Calculated properties

NH4Cl phase III by HSEsol => ΔH_f -0.71 eV atom⁻¹ [expt.: NH4Cl (sal ammoniac, Pm-3m): formation enthalpy = -0.5431 eV/atom]
full-Heusler Co2MnSn by PBE+D3 => ΔH_f -0.14 eV atom⁻¹ [expt.: formation enthalpy = -62.5 kJ/mol (give or take 0.029, at 298 K, by direct synthesis calorimetry)]